rhombohedral antimony (R-3m, rhombohedral), (0001) biaxial strain, ε = +1.5% by DFT-LDA => volume 29.3 Å³/atom; vs expt.: unstrained Sb (R-3m): volume 30.20 Å³/atom (diffraction)
ordered Ti0.5Zr0.5Mo2 (F-43m, cubic), P = 10 GPa by DFT (PBEsol) => volume 16.4 Å³/atom
Pb2ZrSnO6 (Amm2, orthorhombic), P = 9 GPa by DFT (r2SCAN) => volume 13.5 Å³/atom
SnGeSiO6 (P2, monoclinic) by rigid-ion Morse (force field) => volume 18.0 Å³/atom
TiTaVSi6 (P2, monoclinic), (100) biaxial strain, ε = +2% by PET-MAD-S 1.6 (machine-learned potential) => volume 14.0 Å³/atom
PtNi2Si6 (I4/mmm, tetragonal), P = 4.5 GPa by PET-OMAD-S (machine-learned potential) => volume 13.7 Å³/atom
fluorite-type magnesium fluoride (Fm-3m, cubic) by DFT (PBEsol) => volume 10.0 Å³/atom; vs expt.: MgF2 (P42/mnm): volume 10.88 Å³/atom (diffraction)
SnSi2 (Imma, orthorhombic) by GFN1-xTB (tight binding) => volume 24.7 Å³/atom
hcp aluminum (P6_3/mmc, hexagonal) by DFT (r2SCAN) => volume 16.0 Å³/atom; vs expt.: Al (Fm-3m): volume 16.41 Å³/atom (diffraction)
Li2O (Fm-3m) by PET-OMAD-S+D3(BJ) (machine-learned potential) => volume 7.6 Å³/atom; vs expt.: volume 8.19 Å³/atom (diffraction)
Ga5AlN6 (Cm, monoclinic), (010) biaxial strain, ε = +2.4% by SevenNet-l3i5 (machine-learned potential) => volume 12.0 Å³/atom
SrScCu10 (P6/mmm), +3% uniaxial strain along [0001] by RPBE => volume 16.0 Å³/atom